Simulation summary

crystal & symmetry & case & method & calculated band gap [eV] & experimental value \\
\hline
BiSbS & P3m1, no. 156 & - & r2SCAN+rVV10 & 0.00 & - \\
Co2NbTe6 & P-3m1 & - & r2SCAN+rVV10 & 0.00 & - \\
Rb4Ti2NH2OF15 & P1, no. 1 & start: r²SCAN & GW (G₀W₀@r2SCAN) & 7.15 & - \\
LaW4O12 & Im-3m & - & r2SCAN & 0.00 & - \\
low-temperature red lead & - & - & r2SCAN+rVV10 & 1.62 & Pb3O4 (red lead, P42/mbc): band gap = 2.14 eV \\
MgSi7As2 & I-4m2, no. 119 & - & HSE06 & 0.70 & - \\
AlRhO3 & R-3, no. 148 & without spin polarization & r2SCAN+U & 1.86 & - \\
Be3As4Se & P-4m2, no. 115 & - & HSE06 & 0.73 & - \\
silicon arsenide (SiAs) & Fd-3m, no. 227 & - & HSE06 & 2.18 & SiAs (C2/m): band gap = 1.45 eV (powder, diffuse reflectance) \\
V2OTe2 & I4/mmm & - & HSE06 & 0.00 & - \\
Sb2SiS6 & C2/c & - & r2SCAN & 2.05 & - \\
Ta2ON2 & I4/mmm, no. 139 & - & r2SCAN & 0.00 & - \\
Cs4AgBiTe & R3m, no. 160 & - & r2SCAN & 0.68 & - \\
(NO2)2Zr4(NO3)(PO4)2(OH)F10 & P1 & start: HSE06 & GW (G₀W₀@HSE06) & 7.61 & - \\
Ag2TaXeF11 & C2/c & - & HSE06 & 1.27 & - \\
ordered AgIn0.5Ga0.5Se2 & I-4, no. 82 & - & r2SCAN+rVV10 & 0.58 & AgIn0.5Ga0.5Se2 (alloy, I-42d): band gap = 1.4 eV (optical transmission edge) \\
Ca3CrO4 & Pmmm, no. 47 & - & HSE06 & 2.20 & - \\
silicon disulfide (SiS2) & P21/c, no. 14 & - & HSE06 & 4.08 & - \\
sodium tetratungstate (Na2W4O13) & P-1, no. 2 & - & r2SCAN & 3.39 & - \\
Ac3BiS3 & R3c, no. 161 & - & HSE06 & 1.14 & - \\
ordered Ge0.25Si0.75 & C2221, no. 20 & - & r2SCAN & 0.73 & - \\
La4B6O15 & I-43d, no. 220 & - & HSE06 & 6.22 & - \\
ordered K0.75Na0.25AgNO3F & P1, no. 1 & - & r2SCAN & 2.62 & - \\
Zn2HfO4 & P4122, no. 91 & - & r2SCAN & 3.43 & - \\